First-principles data

tetragonal TaW₄Co₄ (I4/mmm), on the lattice of TaW4Mo4 by r2SCAN => B0 128 GPa
chalcopyrite cadmium silicon arsenide (I4̄2d), at 2 GPa by HSE06 => computed smallest direct gap 1.683 eV; vs observed: CdSiAs2 (chalcopyrite, I-42d) at ambient pressure: band gap 1.55 eV (at Γ)
rhombohedral Pd₃AgSn₂Sb₆ (R3̄) by MACE-MPA-0 (machine-learned potential) => formation enthalpy -0.22 eV per atom
tetragonal Sr₂B₂SiO₇ (P4̄2₁m) by r2SCAN => computed electronic band gap 5.81 eV
Hf3Ta3In2 (I4mm) by r2SCAN => formation enthalpy -0.11 eV per atom
monoclinic C₃F₃BrN₂S₃ (P2₁/m) by r2SCAN+D3(BJ) => crystal density 2.252 g cm⁻³, nearest-neighbor distance averaged over all atoms 1.461 Å, unit-cell parameter a 7.053 Å, length of lattice vector b 7.026 Å, unit-cell parameter c 8.854 Å, lattice angle β of the conventional cell 93.25 °
MnO3Cl (Cmc21), at 4 GPa by HSE06+D3 => computed smallest direct gap 2.898 eV
hexagonal Mg₆MnAs₂ (P6̄2m) by LDA => computed electronic band gap 0.00 eV
W2Mo2P5As3 (Cm), at 3 GPa by optB88-vdW => density of states within about 0.4 eV of the Fermi energy 0.217 states/eV per atom
rock-salt indium arsenide by PET-OMAD-S (machine-learned potential) (remark: without LO-TO splitting) => ω_max(Γ) 125 cm⁻¹; vs observed: InAs (F-43m): highest zone-centre phonon 216.3 cm⁻¹ (Raman line scan)
rhombohedral IrPtGe₂Si₂ (R3̄m), +2.4% biaxial strain in the (0001) plane by r2SCAN => (0001) out-of-plane strain -2.780 %
rhombohedral Pb₇S₃SeTe₃ (R3m), -4.5% biaxial strain in the (10-10) plane, other dimensions held by r2SCAN => E(ε) − E(0) 50.74 meV atom⁻¹, avg. in-plane stress (+ = tension) -6.555 GPa
rhombohedral InTlF₆ (R3̄) by PBEsol => elastic stiffness c33 57.19 GPa, elastic stiffness c44 32.34 GPa, Poisson's ratio (Hill) 0.179, longitudinal acoustic velocity (polycrystalline average) 2.669 km/s, polycrystalline shear wave velocity 1.669 km/s, Debye characteristic temperature from elastic data 220.2 K
monoclinic AsNO (Cc) by MACE-MPA-0 (machine-learned potential) => Hill shear modulus 18.68 GPa, polycrystalline Young's modulus (Hill) 45.31 GPa, Poisson's ratio (Hill) 0.213, longitudinal acoustic velocity (polycrystalline average) 3.769 km/s, polycrystalline shear wave velocity 2.276 km/s, Debye characteristic temperature from elastic data 296.6 K
tetragonal CsPdC₂N₂Br (I4/mmm) by HSE06 => unit-cell parameter a 7.202 Å, unit-cell parameter c 14.49 Å, crystal density 3.282 g cm⁻³, nearest-neighbor distance averaged over all atoms 1.965 Å, shortest C–neighbor distance in the first coordination shell 1.156 Å, d_max from C to its first coordination shell 1.156 Å
hexagonal CoReAs₂ (P6₃/mmc) by LDA => mean atomic volume 14.4 Å³/atom
tetragonal Pt₄Ni₃PdAu₄In₄ (I4mm) by HSE06 => mean atomic volume 16.0 Å³/atom
triclinic CdGe₂O₅ (P1̄) by r2SCAN+rVV10 => effective mass of electrons 0.26 mₑ
monoclinic Sn₆H₁₈F₂N₂Pd (C2/m), at 3 GPa by LDA => computed smallest direct gap 1.792 eV
tetragonal V₃Co₂ (P4/mmm) by PET-OMat-S (machine-learned potential) => mean atomic volume 12.4 Å³/atom
trigonal Cd₂MnO₃ (P3̄m1) by PET-OMat-S (machine-learned potential) => minimum optical phonon frequency ω_min at the Γ point (imaginary modes negative) 83.54 cm⁻¹
monoclinic C₄H₇BrINTe₂ (Cc) by ωB97X => computed smallest direct gap 7.315 eV
defect chalcopyrite manganese gallium selenide, +1% uniaxial strain along [001], other dimensions held by r2SCAN => energy at which optical absorption first reaches 10 per micrometre 2.860 eV, reflectance at 589 nm 24.21 %, n(589 nm) 2.935, Im(ñ) at 589 nm 0.081, n(193 nm) 2.134, Im(ñ) at 193 nm 1.820
orthorhombic Ti₅Pb (Cmmm), -0.5% biaxial strain in the (001) plane by PET-OMat-S (machine-learned potential) => mean atomic volume 18.4 Å³/atom